Simulation summary

GaAlAsSb (space group R3m) was studied in SevenNet-0 (machine-learned potential), where its E$_{form}$ equals -0.3 eV/atom.

Within GGA-PBEsol, W$_2$Ni (space group I4/mmm) is found to have an E$_{form}$ of 0.3 eV/atom.

TaMoS4 (space group P-6m2) was studied in PBE+D3(BJ), where its E$_{form}$ equals -1.1 eV/atom.

Within PET-OMat-S (machine-learned potential), FeNiGe2 (space group Pmn21) is found to have an E$_{form}$ of -0.2 eV/atom.

Within GGA-PBEsol, HfTaZr$_2$Fe$_8$ (space group P3m1) is found to have an E$_{form}$ of -0.3 eV/atom.

AgCuAs2S2 (space group Pmn21) was studied in GGA-PBE, where its E$_{form}$ equals -0.1 eV/atom.

Ga3Bi3Al2O12 (space group R3) was studied in GGA-PBEsol, where its E$_{form}$ equals -1.9 eV/atom.

Cu3InGa2S3Se3 (space group P31m) was studied in GGA-PBEsol, where its E$_{form}$ equals -0.4 eV/atom.

Within SevenNet-l3i5 (machine-learned potential), InGaB$_2$N$_4$ (space group Pm) is found to have an E$_{form}$ of -0.2 eV/atom.

SnGeO$_4$ (space group I4$_1$md) was studied in PBEsol+D3 (remark: doubtful: it includes the strain energy of another functional's geometry), where its E$_{form}$ equals -1.8 eV/atom.

Within SevenNet-l3i5 (machine-learned potential), FeB-type titanium monosilicide (space group Pnma) is found to have an E$_{form}$ of -0.8 eV/atom. Experiment gives it a formation enthalpy of -39.2 kcal/mol, or -0.85 eV/atom (orthorhombic).

Within PET-MAD-S 1.6 (machine-learned potential), cubic aluminum phosphide is found to have an E$_{form}$ of -0.7 eV/atom. Experimentally, AlP (F-43m) has a formation enthalpy of -39.8 kcal/mol (298 K).

Within r²SCAN, PbCdSnTe3 (space group P3m1) is found to have an E$_{form}$ of -0.4 eV/atom.

Within GGA-PBE, Sc$_2$AlGaO$_6$ (space group R3) is found to have an E$_{form}$ of -2.9 eV/atom.

Within PBE+D3(BJ), Sb$_4$Se$_3$Te$_3$ (space group Pmn2$_1$) is found to have an E$_{form}$ of -0.2 eV/atom.

Na$_{10}$In$_2$Se$_3$S$_5$ (space group P1) was studied in MACE-MPA-0 (machine-learned potential), where its E$_{form}$ equals -1.0 eV/atom.

Within r²SCAN, PdNiSi2 (space group Pmn21) is found to have an E$_{form}$ of -0.4 eV/atom.

Within PET-MAD-S 1.6 (machine-learned potential), Cs$_2$SBr$_3$I$_3$ (space group R3m) is found to have an E$_{form}$ of -1.0 eV/atom.

Within GGA-PBEsol, CaBe2Ge2-type ThNi$_2$P$_2$ is found to have an E$_{form}$ of -1.1 eV/atom.

Within LDA, lithium hydroxide (space group P4/nmm) (remark: doubtful: it includes the strain energy of another functional's geometry) is found to have an E$_{form}$ of -1.8 eV/atom. Experiment gives it a formation enthalpy of -487.2 kJ/mol (tetragonal, 298 K).

Within PET-OMAD-S+D3(BJ) (machine-learned potential), an ultrathin sheet of InSbSeTe$_2$ (space group R3m) (1L) is found to have an E$_{form}$ of -0.1 eV/atom.

AlB$_2$N$_2$P (space group Cm) was studied in PBE+D3(BJ), where its E$_{form}$ equals -0.5 eV/atom.

Within LAK, an ultrathin sheet of o-silicon phosphide (1L) (remark: doubtful: it includes the strain energy of another functional's geometry) is found to have an E$_{form}$ of -0.1 eV/atom.

Within PET-MAD-S 1.6 (machine-learned potential), WReSe4 (space group Cm) (remark: doubtful: it includes the strain energy of another functional's geometry) is found to have an E$_{form}$ of -0.4 eV/atom.

Within PET-OMat-S+D3(BJ) (machine-learned potential), alpha-silicon nitride is found to have an E$_{form}$ of -1.3 eV/atom. As measured, it has a formation enthalpy of -828.7 kJ/mol, or -1.227 eV/atom (powder, 298.15 K, fluorine combustion calorimetry).

TiZrNTe$_2$ (space group R3m) was studied in optB88-vdW (remark: doubtful: it includes the strain energy of another functional's geometry), where its E$_{form}$ equals -1.1 eV/atom.

ScInAl$_2$N$_4$ (space group R$\bar{3}$m) was studied in PET-MAD-S 1.6+D3(BJ) (machine-learned potential), where its E$_{form}$ equals -1.3 eV/atom.

yttrium orthoaluminate (space group R$\bar{3}$c) was studied in GGA-PBE, where its E$_{form}$ equals -3.3 eV/atom. Measurements on YAlO3 (perovskite, Pnma) find a formation enthalpy of -1813.4 kJ/mol (298 K).

Within r²SCAN, Sn$_2$PbGe$_8$Si$_3$ (space group Cm) (remark: doubtful: it includes the strain energy of another functional's geometry) is found to have an E$_{form}$ of 0.1 eV/atom.

Within GGA-PBEsol, InGaAl2PN3 (space group Pm, monoclinic) (remark: doubtful: it includes the strain energy of another functional's geometry) is found to have an E$_{form}$ of -0.4 eV/atom.

zinc blende aluminum nitride was studied in r²SCAN, where its E$_{form}$ equals -1.7 eV/atom. In the lab, AlN (P63mc) shows a formation enthalpy of -318 kJ/mol (298.15 K).

Sr$_2$CN$_2$Cl$_2$ (space group C2/m) was studied in revPBE, where its E$_{form}$ equals -1.7 eV/atom.